BLYP gives BaCaAu2P2 in P-3m1 (remark: doubtful: it includes the strain energy of another functional's geometry) an E_form of -0.93 eV/atom.

DFT-LDA predicts that TaSnTiS₆ in P3m1, No. 156 has an E_form of -1.02 eV/atom.

DFT (PBEsol) gives YBi3O4Se2 in Amm2 a static ε_r of 71.2.

v2-sregTM gives Au₈FeMnSc₂ in I4/mmm, No. 139 a magnetic moment of 0.61 μ_B/atom.

HISS predicts that Co₄WMoTi₆ in I4/mmm, No. 139 has a density of states N(E) averaged over approximately E_F ± 0.4 eV of 0.516 states/eV per atom and a highest phonon frequency at q = 0 for the cell used in the calculation of 337.9 cm^-1.

DD-r2SCANH gives Y₃O₄Br in P4/mmm, No. 123 a calculated electronic band gap of 3.94 eV.

In experiments on unstrained Al2Si4O11 (P-1), the volume is 13.06 Å³/atom (diffraction). SevenNet-0+D3(BJ) (machine-learned potential) gives dehydroxylated pyrophyllite (Al₂Si₄O₁₁) (ε_biax = +1.5% in the (001) plane) a volume per atom of 13.5 Å³/atom.

r2SCAN meta-GGA gives NaHI2 in I4/mcm an electron effective mass m* of 0.29 m₀.

rVV10+U predicts that LiFeF6 in R-3 (on the lattice of LiOsF6) has a largest single-site spin moment (m_max) of 2.650 Bohr magnetons.

DFT-LDA predicts that AgCdInSe3 in Cm has a volume per atom of 27.0 Å³/atom.

r2SCAN meta-GGA predicts that Al₂PbS₄ in I422, No. 97 has an electron effective mass m* of 0.31 m₀.

DFT (PBEsol) predicts that stannite Cu2ZnGeSe4 in I-42m (+1.8% shear strain between [001] and [100]) has a strain energy E_s of 0.870 meV/atom and a shear stress component of 0.723 GPa.

PET-MAD-S 1.6 (machine-learned potential) gives Ba3PtO4 in I4/mmm a lowest zone-centre optic mode frequency (negative when imaginary) of -29.31 cm^-1.

r2SCAN meta-GGA gives Sn₆SiO₈ in F4̄3m, No. 216 (pressure: 2.5 GPa) a lowest zone-centre optic mode frequency (negative when imaginary) of -76.36 cm^-1.

HISS gives Au₇V in Fm3̄m, No. 225 a calculated electronic band gap of 0.00 eV.

MACE-MPA-0 (machine-learned potential) gives Pd₃CdMgSi in R3m, No. 160 (uniaxial [11̄00] strain of +1.6%) a volume per atom of 16.6 Å³/atom.

rVV10 gives ZnCdMg₂O₄ in R3m, No. 160 a hole effective mass (harmonic mean over directions) of 1.173 m₀.

HISS predicts that MnMo₂Ta in Immm, No. 71 has a calculated electronic band gap of 0.00 eV.

r2SCAN meta-GGA gives LiIn2AsTe2 in I-4m2 a volume per atom of 31.5 Å³/atom.

BEEF-vdW gives ThAg₂Br₆ in P3̄1m, No. 162 a volume per atom of 34.5 Å³/atom.

HSE12 predicts that PdAuO2 in R-3m (on the lattice of PdGaO2) has a calculated electronic band gap of 0.00 eV.

PET-OMAD-S (machine-learned potential) gives AlCsS₂ in Ama2, No. 40 an E_form of -1.33 eV/atom.

PET-MAD-S 1.6 (machine-learned potential) predicts that GaZnMg₂Ba in I4mm, No. 107 has a volume per atom of 25.9 Å³/atom.

When unstrained SnO2 (P42/mnm) is measured, the band gap is 3.6 eV (bulk). CAM-B3LYP predicts that SnO₂ (tin(IV) oxide) in Pbca, No. 61 (ε_biax = +0.5% in the (001) plane) (remark: doubtful: this method may have relaxed the cell to another structure than the given one) has a calculated electronic band gap of 5.42 eV.

MACE-MPA-0 (machine-learned potential) gives GaScMg₃O₆ in R3m, No. 160 a volume per atom of 11.9 Å³/atom.

DFT-LDA gives Ga₂In₄P₃As₃ in P3m1, No. 156 a volume per atom of 24.5 Å³/atom.

DFT (PBEsol) predicts that Zr₂As in I4/mmm, No. 139 (uniaxial [001] strain of +2%) has a volume per atom of 19.3 Å³/atom.

HSE06 hybrid DFT predicts that Ga₃Ir₃TiHf₂Mg₃ in Imm2, No. 44 (+3.6% equibiaxial strain in (001), other strain components zero) has a calculated direct gap E_g,dir of 1.447 eV.

DFT (PBEsol) gives Al₂AgRu₃Ti₂ in I4̄m2, No. 119 an E_form of -0.58 eV/atom.

r2SCAN meta-GGA gives Ag₂PdY₃ in P4/mmm, No. 123 (pressure: 0.5 GPa) (remark: without LO-TO splitting) a highest phonon wavenumber at q = 0 (without LO–TO splitting) of 162 cm^-1.

MACE-MPA-0+D3(BJ) (machine-learned potential) predicts that Sn₂MgCaO₆ in Imm2, No. 44 has a K_0 of 165 GPa.

DFT-LDA gives Al5P3As2 in R3m a hole effective mass (harmonic mean over directions) of 0.295 m₀.